tetragonal NbZn2Al (P4/mmm) was studied in PET-MAD-S 1.6 (machine-learned potential), where its volume equals 15.0 Å³/atom. rock-salt neptunium monotelluride was studied in DFT (LDA), where its volume equals 27.4 Å³/atom. Al2B3As3Sb2 (Imm2) was studied in DFT-PBEsol, where its volume equals 18.9 Å³/atom. Within GFN1-xTB (tight binding), NbW3S4Se4 (Imm2) (+2% uniaxial strain along [001]) is found to have a volume of 17.8 Å³/atom. Within SOGGA, monoclinic yttrium sulfide (P21/m) is found to have a volume of 23.7 Å³/atom. tetragonal TaAu5 (P4/mmm) was studied in EAM (force field) (remark: doubtful: it relaxed to a cell whose proportions differ from the given one's by over 8%), where its volume equals 17.3 Å³/atom. tetragonal Y2W (I4/mmm) (at 2 GPa) was studied in SevenNet-0 (machine-learned potential), where its volume equals 26.4 Å³/atom. tetragonal TiNiAl2 (P4/mmm) was studied in PET-OMat-S (machine-learned potential), where its volume equals 14.0 Å³/atom. Within PET-MAD-S 1.6 (machine-learned potential), orthorhombic La2Cu2O5 (Pbam) is found to have a volume of 12.2 Å³/atom. Measurements on it find a volume of 12.52 Å³/atom (296 K, diffraction). HBr3 (P21/m) was studied in PET-MAD-S 1.6+D3(BJ) (machine-learned potential), where its volume equals 28.4 Å³/atom. rhombohedral In4AlAsSb4 (R3m) was studied in PET-OMat-S (machine-learned potential), where its volume equals 33.8 Å³/atom. monoclinic sulfur trioxide (P21/c) (-2% uniaxial strain along [001]) was studied in r²SCAN+D3(BJ), where its volume equals 12.4 Å³/atom. In the lab, unstrained SO3 (P21/c) shows a volume of 13.78 Å³/atom (diffraction). Nb6AlSnC2 (Fm-3m) was studied in DFT-PBEsol, where its volume equals 15.8 Å³/atom. Within PET-OMat-S (machine-learned potential), tetragonal Ti2CrIr2NiGa2 (P-4m2) is found to have a volume of 13.9 Å³/atom. Within DFT-PBEsol, Ga4B2P5Sb (P3m1) is found to have a volume of 18.2 Å³/atom. tetragonal calcium metaniobate (P4/mmm) was studied in SevenNet-l3i5 (machine-learned potential), where its volume equals 14.0 Å³/atom. Experimentally, CaNb2O6 (Pbcn) has a volume of 12.41 Å³/atom (diffraction). Within PET-MAD-S 1.6 (machine-learned potential), rhombohedral InGa3BAs5 (R3m) is found to have a volume of 22.0 Å³/atom. Within hybrid DFT (HSE06), orthorhombic CoRhAs2 (Pmc21) is found to have a volume of 14.1 Å³/atom. Within r²SCAN+rVV10, monoclinic MoTlOCl4 (C2) (+3% uniaxial strain along [001]) is found to have a volume of 23.7 Å³/atom. Within DFT (r2SCAN), tetragonal BaSrAu4Sn4 (P4mm) is found to have a volume of 25.8 Å³/atom. Within HSE06+D3, orthorhombic carbon ditelluride (Cmce) is found to have a volume of 37.4 Å³/atom. InAl3N2As2 (Cm) (at 3 GPa) was studied in DFT-PBEsol, where its volume equals 16.4 Å³/atom. monoclinic CH3BCl5NSi (P21/m) was studied in r²SCAN+D3(BJ), where its volume equals 17.9 Å³/atom. Measurements on it find a volume of 18.13 Å³/atom (100 K, diffraction). L10 CoPt (+3% biaxial strain in the (001) plane) was studied in rSCAN, where its volume equals 13.7 Å³/atom. Measurements on unstrained CoPt (P4/mmm) find a volume of 13.34 Å³/atom (diffraction). Within hybrid DFT (HSE06), orthorhombic PbMg2Se2Te (Immm) (+2.25% uniaxial strain along [001]) is found to have a volume of 26.0 Å³/atom. FeCo5Au2N2 (I4/mmm) was studied in PET-OMat-S (machine-learned potential), where its volume equals 11.3 Å³/atom. Hf3GaC2 (P63/mmc) was studied in PET-MAD-S 1.6 (machine-learned potential), where its volume equals 14.9 Å³/atom. orthorhombic YNiMn (Pmma) was studied in DFT (r2SCAN), where its volume equals 17.4 Å³/atom. tetragonal Ca2TiO4 (P4122) was studied in DFT (r2SCAN), where its volume equals 13.6 Å³/atom. Within DFT-PBEsol, monoclinic Ca8Ni3Pt (Pm) is found to have a volume of 28.1 Å³/atom. Within DFT (r2SCAN), Ti4CoNi3 (Cm) (Cm order with 25% unlike pairs) is found to have a volume of 13.3 Å³/atom. monoclinic NbPt2Se6 (C2/m) was studied in r²SCAN+D3(BJ), where its volume equals 22.5 Å³/atom.